In3PAs2 in I-4m2 (-1.5% biaxial strain in the (001) plane) was studied in hybrid DFT (HSE06), where its calculated direct gap E_g,dir equals 0.805 eV. Experiment gives unstrained In3PAs2 (alloy, F-43m) a band gap of 0.7 eV (0 K, transmission edge and photoluminescence).